Simulation summary

We ran DFT (PBEsol) on a (10-10) film of Fe3Al (about 9 Å thick ({10-10} on the underlying hexagonal axes), with Ni for the outermost Fe) and found that its work function Φ is 4.7 eV.
When CrCs2I6In(110) in Fm-3m (16.6 Å film) is calculated with HSE06 hybrid DFT (remark: not the ground state), the specific surface energy is 0.1 J/m2.
We ran DFT-LDA on a neutral missing Mg atom (8-fold site) in La4Mg3Zn in P4/mmm (32-atom cell) and found that its DOS within ~0.4 eV of EF is 1.053 states/eV per atom.
We ran r2SCAN meta-GGA on YIn2GaAl3N7 in Cm and found that its E_mix (ref. In3GaAl3N7 and Y3GaAl3N7, both Cm) is -2.884 meV atom⁻¹.
We ran HSE06 hybrid DFT on Ca-site Ba in AsCaNNi in P4/nmm (1 in 8) and found that its DOS within ~0.4 eV of EF is 0.302 states/eV per atom.
When a (001) film of DyTiGe (about 8 Å thick, with Sc for the outermost Dy) is calculated with r2SCAN meta-GGA, the DOS within ~0.2 eV of EF is 0.550 states/eV per atom, the spin polarization near EF is -15.66 % and the maximum site-projected spin moment is 0.634 μB.
When Te-site vanadium in beta-O3Te (1 in 8) is calculated with RS-DDH (remark: doubtful: the run may have ended in a false, metastable or unconverged electronic or spin state), the theoretical widest gap in the density of states around EF is 2.712 eV and the theoretical energy gap between occupied and unoccupied states is 0.000 eV. Experiment gives undoped O3Te (VF3-type rhombohedral (phase I, beta-O3Te), R-3c) a band gap of 3.25 eV (powder).
When NiPd2(001) in I4/mmm (10.9 Å film) is calculated with DFT (PBEsol), the work function Φ is 5.1 eV.
When FGaMoO4(100) in P4/nmm (10.2 Å film) is calculated with DFT (PBEsol), the specific surface energy is 0.4 J/m2.
When a neutral missing Co atom in CaCo4P2 in P42/mnm (28-atom cell) is calculated with r2SCAN+rVV10 (remark: doubtful: the cells may be in different spin or electronic states, so their differences needn't come from the stated change), the DOS within ~0.4 eV of EF is 0.712 states/eV per atom and the total magnetic moment per cell is 11.4 μB.
We ran r2SCAN+SOC on Ir substituting for Ru in Ru2AlSi in P4/mmm (1 in 16) and found that its DOS within ~0.4 eV of EF is 0.347 states/eV per atom.
We ran DFT (PBEsol) on the (001) surface of CrSbS3 in Pnma (18.8 Å film) and found that its electron affinity (EA) is 4.5 eV.
When As3SiTi2 in P-4m2 is calculated with r2SCAN+SOC, the DOS within ~0.4 eV of EF is 0.310 states/eV per atom.
We ran HSE06 hybrid DFT on O-site N in IrLaO6Sb in P312 (1 in 18) and found that its total magnetic moment per cell is 2 μB and its maximum site-projected spin moment is 0.707 μB.
When BaPtZn(11-20) in P63/mmc (6.6 Å film) is calculated with optB88-vdW, the work function Φ is 2.2 eV.
We ran r2SCAN+rVV10 on KP2RbZn2(11-20) in P-3m1 (10.1 Å film) and found that its specific surface energy is 0.6 J/m2.
When 15R-SZn is calculated with r2SCAN meta-GGA, the a-axis length is 3.808 Å, the cell parameter along the c axis is 46.72 Å, the density ρ is 4.138 g/cm³, the mean distance to the closest neighbouring atom is 2.332 Å and the minimum nearest-neighbour distance is 2.332 Å. When it is measured, a = 3.822, c = 46.79 Å (SiC-type polytype, c = 46.79 A). When SZn (wurtzite, P63mc) is measured, the density is 4 g/cm³.
When Ge-site Bi in Ag3Ca4Ge in R-3m (1 in 4) is calculated with r2SCAN meta-GGA, the DOS within ~0.4 eV of EF is 0.437 states/eV per atom.
When a neutral Ga-on-Al antisite in AlBeGaTe4 in I-4 (35-atom cell, from the pure elements) is calculated with r2SCAN+D4 (remark: doubtful: it includes the strain energy of another functional's geometry), the E_form is 0.3 eV.
We ran optPBE-vdW on MgScNi in P-62m and found that its DOS within ~0.2 eV of EF is 0.947 states/eV per atom.
When Fe3Ni2Pt in Pmma is calculated with HSE06 hybrid DFT, the theoretical energy gap is 0.0 eV.
We ran HSE06 hybrid DFT on H substituting for O (site 1 of 7) in Ba3V4O13 in C2/c (1 in 26) and found that its energy of substitution is 4.8 eV.
We ran TM on Cu2HgSnSe2Te2 in Fmm2 and found that its DOS within ~0.4 eV of EF is 0.180 states/eV per atom.
When AlAu2(001) in Pnma (17.7 Å film) is calculated with HSE06 hybrid DFT, the theoretical energy gap is 0.0 eV. In the lab, bulk AlAu2 (phase not stated) shows a band gap of 0 eV (metallic, no gap).